Calculated properties

compound; symmetry; system; method; remark; result; experiment
quaternary Heusler GaCoFeCr; No. 216; -; MGGAC; doubtful: the cells may be in different spin or electronic states, so their differences needn't come from the stated change; net spin moment 1.04 Bohr magnetons per atom; saturation moment per atom 0.5175 μB (cubic quaternary Heusler, LiMgPdSn type, 8 K, magnetisation isotherm)
Ca2SSe; No. 160; in the Sr2SSe lattice; TASK; -; theoretical direct band gap 4.301 eV; -
GeAsSe; Pnna; +3% biaxial strain in the (001) plane, other dimensions held; r2SCAN+D3(BJ); -; "average nearest-neighbor distance 2.408 Å; distance from selenium to the closest atom in its first coordination shell 2.374 Å; longest Se–neighbour distance in the first coordination sphere 2.395 Å"; -
Au4S4I3Br; No. 1; -; optB86b-vdW; -; electron band mass 0.69 m₀; -
IrZrGe; No. 187; -; DFT (PBEsol); -; minimum optical phonon frequency ω_min at the Γ point (imaginary modes negative) 116.5 1/cm; -
YAlO3; No. 11; -; DFT (PBEsol); -; "minimum optical phonon frequency ω_min at the Γ point (imaginary modes negative) -285.8 1/cm; mean clamped-ion dielectric constant 3.668; long-wavelength index of refraction (isotropic average) 1.915"; "YAlO3 (Pnma): refractive index 1.95 (single crystal, at 370 nm, Ce-activated); YAlO3 (orthorhombic distorted perovskite (Pbnm), Pnma): electronic permittivity 3.7 (single crystal, along c, 300 K, spectroscopic ellipsometry)"
Ni2Sc2Si; No. 71; -; DFT-LDA; doubtful: it includes the strain energy of another functional's geometry; formation enthalpy -0.74 eV per atom; -
BGaAlP3; No. 156; -; r2SCAN meta-GGA; -; "ρ 3.176 g cm⁻³; average nearest-neighbor distance 2.165 Å; cell length a 3.655 Å; lattice parameter c 9.060 Å; mean bond length between the B site and its 4 nearest neighbours 2.138 Å"; -